Computed values

## rock-salt ytterbium monosulfide
r2SCAN0 results
static dielectric constant: 11.9
measured: static permittivity = 9.6 (77 K)

## double perovskite strontium yttrium tantalate
revPBE+D3 results
static dielectric constant: 28.4
measured: Sr(Y0.5Ta0.5)O3 (alloy, perovskite): static permittivity = 28 (ceramic, microwave frequency)

## gadolinium aluminate perovskite (Pnma)
PBE0 results
static dielectric constant: 18.7
measured: static permittivity = 14.7 (orthorhombic perovskite, ceramic, 298 K, microwave (X-band), sintered up to 97% dense, post-resonator method)

## indium(I) bromide (Cmcm)
PBE+D3 results
static dielectric constant: 36.6
measured: static permittivity = 34.7

## double perovskite lanthanum magnesium titanate
revPBE results
static dielectric constant: 39.7
measured: static permittivity = 27.6 (powder, microwave resonator)

## strontium azide (Fddd)
B3LYP results
static dielectric constant: 6.6
measured: static permittivity = 8.3

## columbite magnesium niobate
PBEsol results
static dielectric constant: 22.3
measured: static permittivity = 21.7 (powder, microwave dielectric measurement)

## magnesite (magnesium carbonate) (R3̄c)
PBE+D3 results
static dielectric constant: 7.0
measured: static permittivity = 8.1 (291 K, at 200 kHz)